First-principles data

Within SevenNet-0 (machine-learned potential), Cu5NiSn2 (Pmm2) is found to have a ΔHf of -0.03 eV per atom. Ba2AlTaO6 (P4/mmm) (-2% biaxial strain in the (001) plane) was studied in PBEsol, where its lattice parameter a equals 3.922 angstrom, its unit-cell edge length c equals 8.172 angstrom, its mass per unit volume equals 7.645 g/cm³, its mean nearest-neighbour (NN) spacing equals 2.113 angstrom, its d_min(Al–first shell) equals 1.961 angstrom and its largest Al–ligand distance in the first coordination shell equals 2.095 angstrom. Bi2MnFeO6 (R3) (+1.5% isotropic strain within the (0001) plane) was studied in LDA, where its net magnetization equals 0.70 Bohr magnetons per atom. ordered Ga0.5In0.5N (P4/mmm) (at the lattice parameters of ScInN2) was studied in PET-OMat-S (machine-learned potential), where its single-crystal elastic constant C44 equals 135.1 GPa. Within PBEsol, Sc2InAlN4 (R-3m) (+2.4% (0001) biaxial strain, out-of-plane dimension fixed) is found to have a hole effective mass (harmonic mean over directions) of 0.643 m0 and a ⟨σ∥⟩ (tension positive) of 11.63 GPa. Within PBEsol, an isolated sheet of CrOF is found to have an E_vac − E_VBM of 6.08 eV. 1T-vanadium disulfide was studied in r2SCAN+rVV10, where its net magnetization equals 0.32 Bohr magnetons per atom. As measured, unstrained AgCrS2 (R3m) has an ordered moment of 2.66 μB (for Cr, 1.5 K, neutron powder diffraction). Within PBE, AgCrS2 (silver chromium disulfide) (R-3m) (at the lattice parameters of AuCrS2) is found to have a largest on-site spin moment of 2.749 μ_B. Within PBEsol, RuCoNiSi6 (Imm2) is found to have an electronic density of states near the Fermi level (within about 0.2 eV) of 0.375 states/eV per atom. t-zirconia was studied in r2SCAN (remark: doubtful: it includes the strain energy of another functional's geometry), where its energy relative to the Pca21 phase equals 11.32 meV per atom. Within PBE+D3(BJ), HfVPtTe6 (P3m1) is found to have a net magnetization of 0.17 Bohr magnetons per atom. Within PET-OMat-S (machine-learned potential), Ni3Fe (R-3m) (-2.4% uniaxial strain along [0001]) is found to have an E_strained − E_unstrained of 6.664 meV per atom and a uniaxial stress (tension positive) of -8.165 GPa. Within PBEsol, Ge2InGa3S8 (C222) (remark: doubtful: it includes the strain energy of another functional's geometry) is found to have a ΔHf of -0.41 eV per atom. Within MEAM (force field), MnCoNi6 (P4/mmm) (applied [100]–[001] shear of +4.5%) is found to have an E_strained − E_unstrained of 7.770 meV per atom and a shear stress τ of 4.986 GPa. Within PET-MAD-S 1.6 (machine-learned potential), CdSnP2 (R3m) is found to have an atomic volume of 25.8 A^3/atom. Within rigid-ion Morse (force field), Li2MgZrO4 (I-4m2) (ε_[001] = +0.8%, uniaxial) is found to have an atomic volume of 10.0 A^3/atom.